First-principles data

[PBEsol] beta-cristobalite SiO2 [No. 122] (remark: without LO-TO splitting): highest phonon wavenumber at q = 0 (without LO–TO splitting) = 1111 cm⁻¹ [experiment: SiO2 (rutile (stishovite), P42/mnm): highest zone-centre phonon 967 cm⁻¹ (Raman scattering)]